- Br3I (#2), at 2 GPa: PET-OMAD-S+D3(BJ) (machine-learned potential) atomic volume 28 Å³/atom
- BaZrN2O8 (P-3m1): PBEsol0 atomic volume 13 Å³/atom
- CuNbNiTa (#99): OFR2 atomic volume 14 Å³/atom
- NbWSi2C4 (P3m1): DFT (PBEsol) atomic volume 12 Å³/atom
- Bi2LaLi (#129): DFT (r2SCAN) atomic volume 29 Å³/atom
- CdTe2Zn (#25), +1% biaxial strain in the (001) plane: DFT (PBEsol) atomic volume 31 Å³/atom
- hcp Au (P63/mmc): DFT (r2SCAN) atomic volume 18 Å³/atom [measured: volume 17.77 Å³/atom (diffraction)]
- Al4N3Sb (#6): DFT (LDA) atomic volume 15 Å³/atom
- Y2AlN3 (Immm): DFT (PBEsol) atomic volume 13 Å³/atom
- OSc3Zn (#221): r2SCAN+rVV10 atomic volume 16 Å³/atom
- Lu10PN (P2/m): DFT (PBEsol) atomic volume 25 Å³/atom
- BaZrN2 (I-42d): DFT (PBEsol) atomic volume 19 Å³/atom
- MgO6Sr5 (#12): DFT (LDA) atomic volume 15 Å³/atom
- AlC2CsO6 (#148): DFT (PBEsol) atomic volume 13 Å³/atom
- Si4GeSn3 (Cm), -1% uniaxial strain along [100]: SevenNet-l3i5 (machine-learned potential) atomic volume 26 Å³/atom
- CaCdO8Sn3 (#8): DFT (r2SCAN) atomic volume 14 Å³/atom